How well do first-principles methods describe P4O6S4 (I-4c2)?

Volume. Calculations give 19.24 Å³/atom with r2SCAN+D4 and 18.96 Å³/atom with r2SCAN+rVV10. In the lab it is 19.88 Å³/atom (diffraction) and 20.20 Å³/atom (diffraction).